Simulation summary

PBE gives YMn2O4 in C2/c (remark: not the ground state) a volume of 13.2 Å³ per atom.

HSEsol predicts that alpha-quartz germania has a computed bandgap energy of 5.01 eV. When it is measured, the band gap is 6.6 eV (hexagonal, quartz type).

PBE+D3(BJ) gives ZnNSe3 in C2/m (at a pressure of 1.5 GPa) a density of states within about 0.2 eV of the Fermi energy of 0.243 states/eV per atom.

PET-OMat-S (machine-learned potential) predicts that HfCo3 in R-3m has a polycrystalline shear modulus in the Voigt-Reuss-Hill approximation of 52.59 GPa, a VRH Young's modulus of 141.9 GPa, a stiffness matrix element C11 of 230.5 GPa, a stiffness matrix element C12 of 122.3 GPa, a stiffness matrix element C13 of 106.8 GPa and a stiffness matrix element C33 of 277.3 GPa.

SevenNet-l3i5 (machine-learned potential) gives LiTaO3 (lithium tantalate) in R-3c (uniaxially strained by -1.5% along [1-100]) (remark: without LO-TO splitting) a highest optical phonon frequency at Γ of 889 cm^-1.

optB88-vdW gives tetragonal BTO in P4mm (remark: without LO-TO splitting) a highest optical phonon frequency at Γ of 555 cm^-1. Measurements on it find a highest zone-centre phonon of 520 cm⁻¹ (tetragonal perovskite, powder, 300 K, Raman spectroscopy).

LDA predicts that Zn2HfSnO6 in R3 (remark: doubtful: it includes the strain energy of another functional's geometry) has a ΔHf of -2.39 eV atom⁻¹.

MACE-MPA-0 (machine-learned potential) predicts that FeCo9 in P-6m2 (at a pressure of 6 GPa) has a volume of 10.7 Å³ per atom.

LDA gives W3C in Pnma a volume of 12.7 Å³ per atom.

r²SCAN gives niningerite (magnesium sulfide) a Hill-averaged Poisson ratio of 0.210, a polycrystalline P-wave velocity of 7.708 km s⁻¹, a shear sound speed (polycrystalline) of 4.671 km s⁻¹ and a θD^el of 592.0 K.

HSE06@PBE predicts that Zn2SnO4 (zinc orthostannate) in Pbam (+1% biaxial strain parallel to (001)) has a computed bandgap energy of 2.93 eV.

vdW-DF-C09 predicts that Co3Pt2Cu3Al8 in Pmm2 (+1.2% biaxial strain parallel to (001)) (remark: doubtful: the smearing may have much effect on the result) has a total magnetic moment per atom of 0.04 μB per atom.

PBE+D3(BJ) gives ordered W0.5Mo0.5S2 in P-6m2 (-3% biaxial strain parallel to (0001)) an a-axis length of 3.056 Å, a lattice parameter c of 12.23 Å, a theoretical density of 6.850 g/cm^3, a mean NN distance of 2.385 Å, a smallest first-neighbour distance of tungsten of 2.390 Å and a longest W–neighbour distance in the first coordination sphere of 2.390 Å.

MEAM (force field) predicts that Fe3Co2Ni7 in Amm2 has a bulk modulus B of 193 GPa.

PBE predicts that BaAu4Bi2 in R-3m (+1% biaxial strain parallel to (0001)) has a volume of 28.3 Å³ per atom.

r²SCAN+D3(BJ) predicts that ordered GaSe0.5S0.5 in P6_3mc (-0.5% biaxial strain parallel to (0001)) has an a-axis length of 3.647 Å, a lattice parameter c of 15.83 Å, a theoretical density of 4.561 g/cm^3, a mean NN distance of 2.387 Å, a smallest first-neighbour distance of gallium of 2.349 Å and a longest Ga–neighbour distance in the first coordination sphere of 2.430 Å.

PBE gives Li2RhPtGa4 in R-3m (+2% biaxial strain in the (0001) plane) a density of states within about 0.2 eV of the Fermi energy of 0.329 states/eV per atom, an E_strain of 7.062 meV per atom and an average of the two in-plane principal stresses (tension taken as positive) of 3.873 GPa.

PET-OMat-S (machine-learned potential) gives ordered ZrSe1.25S0.75 in Cm (remark: doubtful: it includes the strain energy of another functional's geometry) a ΔHf of -1.26 eV atom⁻¹.

PBE gives Si7C4Ge3 in R3m (-1.5% biaxial strain in the (0001) plane) a density of states within about 0.4 eV of the Fermi energy of 0.248 states/eV per atom, an E_strain of 4.251 meV per atom and an average of the two in-plane principal stresses (tension taken as positive) of -2.808 GPa.

PBE gives ordered CdS0.5Se0.5 in R-3m a theoretical density of 6.323 g/cm^3, a mean NN distance of 2.787 Å, an a-axis length of 3.963 Å, a lattice parameter c of 19.45 Å and an average Cd-site bond length (6 nearest neighbors) of 2.805 Å.

PBE+D3+SOC gives MgGeN2 in R-3m (+1.6% uniaxial strain along [0001], other dimensions held) a computed bandgap energy of 2.05 eV. As measured, MgGeN2 (Pna21) has a band gap of 4.28 eV (film, optical transmittance).

RPBE gives Ni2AgGe in Fm-3m (on the lattice of Ni2ZnGe) a density of states within about 0.2 eV of the Fermi energy of 0.568 states/eV per atom, a mean carrier speed at the Fermi energy of 5.789 10⁵ m/s and a largest local spin magnetic moment μ_spin of 0.000 Bohr magnetons.

PBE+U gives EuLu2O4 in Pnma a volume of 14.0 Å³ per atom.

SevenNet-0 (machine-learned potential) gives SbNb2VO10 in Pm (remark: without LO-TO splitting) a highest optical phonon frequency at Γ of 932 cm^-1.

rSCAN predicts that rock-salt KBr in Fm-3m (at 4 GPa) has a harmonic mean of the directional hole effective masses of 1.086 m0.

WC predicts that ordered GaAl0.5In0.5NAs in P3m1 has a ΔHf of -0.14 eV atom⁻¹.

revPBE predicts that ordered Si0.5Ge0.5 in P6_3/mmc (in the unit cell of SiSn) (remark: doubtful) has a mean carrier speed at the Fermi energy of 9.967 10⁵ m/s.

rigid-ion Morse (force field) predicts that ordered Sn0.25Ge0.25Si0.5O2 in Imm2 (-1% biaxial strain parallel to (010)) has an E_strain of 3.916 meV per atom and an average of the two in-plane principal stresses (tension taken as positive) of -6.689 GPa.

PBE0@PBE predicts that RbPb2I5 in I4/mcm (at a pressure of 4 GPa) has a computed bandgap energy of 3.00 eV.

PBEsol predicts that ordered In0.2Ga0.4Al0.4P in R3m (+3% biaxial strain parallel to (11-20)) has a strain along the (11-20) plane normal of -1.638 %.

revPBE+D3(BJ) predicts that BSb in F-43m has a computed minimum vertical band gap of 2.910 eV.

PBEsol gives MgB2HfO6 in R-3 a bulk modulus B of 148 GPa.